trigonal Te [P3221], +3.6% uniaxial strain along [0001]; r2SCAN+rVV10; volume 34.2 Å³ per atom [experiment: unstrained Te (P3121): volume 34.00 Å³/atom (diffraction)]
BeCdNCl [P3m1]; DFT-PBEsol; mean electron effective mass 0.20 electron masses